Within DFT-PBEsol, BaSrRu₂O₆ (barium strontium ruthenium oxide) (P4/mmm, #123) (-1.5% biaxial strain in the (100) plane) is found to have a DOS spin polarization near EF of 8.32 %, an elastic strain energy of 6.620 meV/atom and an average in-plane stress (σxx + σyy)/2 (tensile > 0) of -4.589 GPa.
CsCl-type YCu (on the lattice of YZn) was studied in DFT-PBEsol, where its mean NN distance equals 3.047 Å and its mean bond length between the Cu site and its 8 nearest neighbours equals 3.047 Å.
Within DFT-PBEsol, intermetallic Ni₃Cu₃Sn₂ (Pm, #6) is found to have an electronic DOS in a window of about ±0.2 eV centered on the Fermi energy of 0.483 states/eV per atom.
ordered Sc₀.₅Al₀.₅N (P4/mmm, #123) was studied in GW (G0W0@PBE), where its theoretical minimum direct band gap equals 1.755 eV.
Eu₃GaO (europium gallium oxide) (Pm3̄m, #221) (+3% uniaxial strain along [111], other dimensions held) was studied in DFT-PBE (remark: doubtful), where its electronic DOS in a window of about ±0.2 eV centered on the Fermi energy equals 1.999 states/eV per atom and its DOS spin polarization near EF equals 55.02 %.
Within DFT (LDA), cadmium antimonide (CdSb) (Pbca, #61) (-0.75% biaxial strain in the (001) plane) (remark: doubtful: the gap is so narrow that the bands may be crossed or inverted) is found to have a theoretical band gap of 0.04 eV. As measured, unstrained CdSb (orthorhombic, Pbca) has a band gap of 0.48 eV.
Within MACE-MPA-0 (machine-learned potential), antiferrodistortive strontium titanate is found to have a wavenumber of the lowest-lying optical phonon at the Brillouin zone centre (negative if imaginary) of -125.8 cm^-1.
In2GaSbAs2 (P3m1) was studied in MACE-MPA-0 (machine-learned potential), where its ΔEf equals -0.18 eV per atom.
intermetallic Cd₂Au (I4/mcm, #140) was studied in AM05, where its mean atomic volume equals 20.3 Å³/atom.
aluminum nitride (AlN) (P6₃/mmc, #194) (started as NiAs type) was studied in DFT-r2SCAN, where its modulus of rigidity (Hill average) equals 194.5 GPa, its isotropic Young's modulus in the Voigt–Reuss–Hill (VRH) scheme equals 467.7 GPa, its energy difference ΔE with respect to the zincblende phase equals 330.9 meV/atom, its Poisson's ratio (Voigt–Reuss–Hill average) equals 0.202 and its polycrystalline longitudinal sound velocity equals 11.38 km/s. As measured, AlN (P63mc) has a shear modulus of 135 GPa (isotropic average of measured elastic constants), a Young's modulus of 350 GPa (typical value), a Poisson's ratio of 0.25 (ceramic, 298 K) and a longitudinal speed of sound of 11 km/s.
Within DFT-PBE, LiFeF₄ (lithium iron fluoride) (I4₁/amd, #141) (remark: not the ground state) is found to have a CBM effective mass of 4.99 m_0.
Within DFT-PBE, ordered Si₁.₅Ge₀.₅C (Imm2, #44) (-3% biaxial strain in the (001) plane) (remark: doubtful) is found to have an elastic strain energy of 16.94 meV/atom.
Within DFT-PBEsol, Fe2Si (P63/mmc) (at 3 GPa) is found to have a dilatation ΔV/V of -1.338 %.
Within DFT-PBE, vanadium disilicide (VSi₂) (I4/mmm, #139) is found to have an electronic DOS in a window of about ±0.2 eV centered on the Fermi energy of 0.402 states/eV per atom and a mean Fermi velocity ⟨vF⟩ of 5.056 10⁵ m/s.
tetragonal strontium zirconate (-1.6% uniaxial strain along [001]) was studied in DFT-PBE, where its mean atomic volume equals 14.1 Å³/atom. Experimentally, unstrained SrZrO3 (Pnma) has a volume of 13.79 Å³/atom (diffraction).
Within PBE+U, BaInCrF₇ (barium indium chromium fluoride) (C2/c, #15) is found to have a mean atomic volume of 15.5 Å³/atom.